DFT results

compound; space group; expt.; theory; enthalpy of formation [eV/atom]
Pt-Cu compound Pt3Cu4; R-3; -; r2SCAN; -0.14
Pb7SiO16; Immm; -; r2SCAN; -1.11
Sc-Ni-Cu compound ScNiCu; Cmcm; -; r2SCAN; -0.35
Cu11Sb3; Amm2; -; r2SCAN; 0.09
Mg2GaSbN4; Pmn21; -; r2SCAN; -0.56
scandium gallium aluminum nitride ScGa24Al7N32; P1; -; r2SCANh; -0.92
Y2Fe2Si2B; Cm; -; r2SCAN; -0.28
Sn2SeS; Pmc21; -; r2SCAN+rVV10; -0.49
Ba4Ti3O10; Fmm2; -; r2SCAN+rVV10; -3.43
double perovskite Ba2CaIrO6; -; -; r2SCAN; -2.39
Ruddlesden-Popper K3Zn2F7; -; -; HSE06; -2.73
Ga24GeSi7C8N24; Cm; -; r2SCANh; -0.59
Ti-Cu-In compound Ti4Cu2In5; P2/m; -; r2SCAN; -0.20
cesium aluminate; Fd-3m; -; r2SCAN; -2.77
magnesium manganese telluride MgMnTe2; Pna21; -; r2SCAN+rVV10; -0.78
La2Sb; I4/mmm; formation enthalpy = -293.8 kJ/mol, or -1.015 eV/atom (300 K, direct-reaction isoperibol calorimetry); r2SCAN+rVV10; -1.09
Ba2BiInSe5; Cmc21; -; HSE06; -1.37
Y8Si7O25(SO3); Cm; -; r2SCAN0; -3.40
arsenic trisulfide; Pnma; As2S3 (α, orpiment, P21/c): formation enthalpy = -85.8 kJ/mol (298.15 K); HSE06+D3; -0.12
wurtzite-derived Zn3MoN4; -; -; r2SCAN; -0.36
Mo2NiSb; C2/m; -; r2SCAN; 0.17
Pt-Ga compound Pt2Ga; Pmma; -; r2SCAN; -0.57
niobium vanadium selenide NbV3Se8; P-6m2; -; r2SCAN+rVV10; -0.88
Ni-Zn-In compound Ni6Zn3In; P21/m; -; r2SCAN+rVV10; -0.16